First-principles data

Compound	Symmetry	System	expt.	Method	Remark	Result
rhombohedral NbLiO3	No. 161	(11-20) in-plane biaxial strain of +2.4%	unstrained NbLiO3 (R3c): volume 10.63 Å³/atom (293 K, diffraction)	PET-MAD-S 1.6 (machine-learned potential)	-	atomic volume 10.9 Å³ per atom
thortveitite-type In2Si2O7	-	at 12 GPa	-	DFT (PBEsol)	-	lowest ω_opt(Γ) (< 0 if imaginary) 86.39 cm-1; one-third of the trace of the high-frequency dielectric tensor 3.413
orthorhombic VCrSe4	No. 74	at 1 GPa	-	DFT (PBE)	-	longest Se bond length in the first coordination shell 2.500 Å; relative volume variation -2.370 %
InGa5As3Bi3	P3m1	-	-	PET-OMat-S+D3(BJ) (machine-learned potential)	-	lowest ω_opt(Γ) (< 0 if imaginary) 19.99 cm-1
TiCrCo2B2	P-62m	-	-	DFT (PBE)	-	highest spin magnetic moment among all atomic sites 0.610 μB
monoclinic ordered Si0.5Ge0.5O2	No. 14	-	-	DFT (PBEsol)	-	electron band mass 0.36 m0
monoclinic NbYO4	No. 4	-	-	DFT (r2SCAN)	doubtful: it includes the strain energy of another functional's geometry	formation energy -3.42 eV/atom
InGaSb2	P3m1	-	-	DFT (PBE)	doubtful	elastic stiffness c44 18.41 GPa; Poisson's ratio νH in the Hill approximation 0.261; HV (empirical estimate) 3.381 GPa; polycrystalline longitudinal sound velocity 3.602 km/s; S-wave velocity of the polycrystalline material 2.047 km/s; Debye temperature from elastic constants 210.7 K